α-Bi2SeO5 [Aem2], (001) biaxial strain, ε = +1.6% by PET-OMAD-S+D3(BJ) (machine-learned potential) => cell volume per atom 15.6 Å³ per atom; vs expt.: unstrained Bi2SeO5 (Aem2): volume 15.91 Å³/atom (293 K, diffraction)
8H-SiC [P6_3mc], uniaxial [0001] strain of -3% by GFN1-xTB (tight binding) => theoretical energy band gap 2.04 eV; vs expt.: unstrained SiC (8H, P63mc): band gap 2.86 eV (indirect, exciton gap)
LiO3Cl [Pnma] by DFT (PBEsol) => bulk elastic modulus 19 GPa
Co2Al [P-3m1] by EAM (force field) => lowest ω_opt(Γ) (< 0 if imaginary) 105.2 cm^-1
hexagonal VSi2 by DFT (PBE) (remark: doubtful: it includes the strain energy of another functional's geometry) => energy difference ΔE with respect to the P6422 phase 0.02 meV/atom
Sr2CaO3 [P-3m1], (0001) biaxial strain, ε = +2.4% by revPBE+D3 => cell volume per atom 16.7 Å³ per atom
ordered Sn0.25Ge0.75S [Cm] by PET-OMAD-S (machine-learned potential) => lowest ω_opt(Γ) (< 0 if imaginary) 66.23 cm^-1
NaBiZr2O6 [R3], (10-10) biaxial strain, ε = +1% by HSE06@PBE => theoretical energy band gap 4.62 eV
SbSBr [Pnma], (100) biaxial strain, ε = +2.4% by PBE+D3(BJ) => theoretical energy band gap 1.60 eV; vs expt.: unstrained SbSBr (SbSI type, Pnma): band gap 2.22 eV
chalcopyrite CuAlS2 by DFT (PBE) => a-axis lattice constant 5.348 angstrom, c-axis lattice parameter 10.57 angstrom, ρ 3.397 g/cc, ⟨d_NN⟩ 2.296 angstrom, min. Al–1NN distance 2.284 angstrom, maximum distance from Al to its first-shell neighbors 2.284 angstrom; vs expt.: a = 5.31, c = 10.42 Å (chalcopyrite), density 3.45 g/cm³
GeO2 [P6_422] by DFT (PBEsol) => electron band mass 0.38 mₑ
K2SeO [P-6m2] by SevenNet-0 (machine-learned potential) => enthalpy of formation -0.89 eV per atom
SrAuSi3 [I4mm] by PET-OMAD-S (machine-learned potential) => cell volume per atom 19.0 Å³ per atom
Li4CaB2O6 [Pnnm], (100) biaxial strain, ε = +3% by PET-MAD-S 1.6 (machine-learned potential) => elastic strain energy 7.211 meV/atom, average in-plane stress (tensile positive) 3.800 GPa
Cr3Pb [Pm-3n] by DFT (PBE) (remark: doubtful) => electronic density of states near the Fermi level (within about 0.2 eV) 1.055 states/eV per atom
Sc2ZrAs2S2 [Pmmm], (010) biaxial strain, ε = -3% by rSCAN => electronic density of states near the Fermi level (within about 0.2 eV) 0.350 states/eV per atom
NaSrVO4 [Pnma] by r2SCAN meta-GGA => highest spin moment of any atom 0.000 μB
TaSSe [P-6m2] by optB88-vdW => cell volume per atom 21.3 Å³ per atom
TaMo3S5Se3 [Pm] by r2SCAN meta-GGA => electronic density of states near the Fermi level (within about 0.4 eV) 0.215 states/eV per atom
ordered Sn0.25Ge0.5Si0.25O2 [Imm2], at 12 GPa by rigid-ion Morse (force field) => cell volume per atom 9.4 Å³ per atom
ZrVCl6 [Fm-3m] by DFT (PBEsol) (remark: not the ground state) => directional harmonic mean hole mass ⟨1/m_h*⟩⁻¹ 2.644 mₑ, highest spin moment of any atom 2.415 μB
zinc-blende InP, uniaxial [110] strain of -1.5% by DFT (PBEsol) => lowest ω_opt(Γ) (< 0 if imaginary) 296.0 cm^-1
Li2FeCuO4 [I-4m2], uniaxial [001] strain of -1% by DFT (PBEsol) => cell volume per atom 8.4 Å³ per atom
ordered Ba0.5Ca0.5TiO3 [P4/mmm] by r2SCAN meta-GGA => enthalpy of formation -3.39 eV per atom